First-principles data

At the r2SCAN's bands fitted to HSE06's (with spin-orbit coupling) level, Ga2Mg2S3Te2 [P-3m1, trigonal] shows an E_g of the adopted band structure in HSE06 with spin-orbit interaction of 1.99 eV. According to HSE06, Ag3Cl6Sc [R-3, rhombohedral] has a mean atomic volume of 24.3 Å3/atom. According to r2SCAN+rVV10, CPbSc3 [Pm-3m, cubic] has a compression modulus of 106 GPa. At the r²SCAN level, the (201) surface of Ir2RuTe6 [C2/m, monoclinic] shows a workfunction of 4.94 eV. At the r2SCAN+U level, Ba4CeMn3O12 [R-3m, rhombohedral] shows a shear modulus G of 43 GPa and a Young's modulus of 116 GPa. At the r2SCAN+U level, Cu2NiO5Si [P1, triclinic] shows a formation enthalpy of -1.50 eV atom⁻¹. At the r²SCAN level, Y3RuO6 [R-3] shows a D_calc of 5.92 g/cc and an E_coh of 6.71 eV atom⁻¹. At the Kwant, on bands from HSE06's form (at 20% exact exchange) with spin-orbit coupling level, CuO2Rb5S [P4/mmm, tetragonal] (plane: (1 0 0), donors: 10, acceptors: 10, bias: 0.3, share: 20) (remark: or less) shows a peak forward tunneling current density of -6 log₁₀ of A/cm². According to r2SCAN+rVV10, N3ScY2 [P-3m1, trigonal] has a largest principal value of the r2SCAN BTE lattice thermal conductivity tensor at 300 K of 13.63 W/(m·K). According to r2SCAN+rVV10, InY2 [P6_3/mmc, hexagonal] (remark: the magnetic order is undecided) has a total magnetic moment per atom of 0.00 μB/atom. At the r²SCAN level, B2CoNb [Pnma, orthorhombic] shows a mean atomic volume of 9.6 Å3/atom. When B2CoNb (Pnma) is measured, the volume is 9.72 Å³/atom (diffraction). According to HSE06, RbCO2N4 [C2/c] has a calculated E_g^dir of 2.71 eV, a D_calc of 2.54 g/cc and a formation energy ΔE_cp relative to the most competing phases of 708 meV/atom.